Simulation summary

Experimentally, unstrained Fe (Im-3m) has a band gap of 0 eV (a metal, no gap). Within MN12-SX, hcp iron (under +1.2% shear between [11-20] and [1-100]) is found to have a calculated band gap of 0.0 eV. Mg2La3Sn (Cmmm) (+2.4% [010] uniaxial strain) was studied in M06-SX, where its calculated band gap equals 0.0 eV. Within TASK, SnGeCSi5 (P222) (+1.5% uniaxial strain along [001]) is found to have a calculated band gap of 0.0 eV. α-zinc pyrovanadate (P = 1.5 GPa) was studied in r²SCAN, where its calculated band gap equals 2.7 eV. As measured, unstrained As2S3 (amorphous) has an optical gap of 2.32 eV (298 K, Tauc gap). Within HSE06+D3, arsenic(III) sulfide (P-1) (+0.5% [010] uniaxial strain) is found to have a calculated band gap of 2.8 eV. CdBe4S3Te2 (Imm2) (under +3.38% shear between [001] and [100]) was studied in M06-SX, where its calculated band gap equals 1.7 eV. Experimentally, CaI2 (P-3m1) has a band gap of 6.0 eV. Within HSEsol+SOC, calcium iodide (Pnma) is found to have a calculated band gap of 4.3 eV. Ti5C3P2 (R-3m) was studied in r²SCAN+SOC, where its calculated band gap equals 0.0 eV. CeAsSb (P4/nmm) was studied in PBEsol, where its calculated band gap equals 0.0 eV. AuCuFe2O4 (P-6m2) (biaxially strained by +2.4% in the (0001) plane, cell otherwise fixed) was studied in PBEsol+DMFT, where its calculated band gap equals 2.3 eV. In experiments on unstrained NbS2 (2H, P63/mmc), the band gap is 0 eV (a metal, no gap). Within rVV10, niobium disulfide (P63/mmc) (under uniaxial strain of -3% in the [11-20] direction, other dimensions fixed) is found to have a calculated band gap of 0.0 eV. Within HSE12, TlSe-type InGaTe2 (+3% [100] uniaxial strain) is found to have a calculated band gap of 0.4 eV.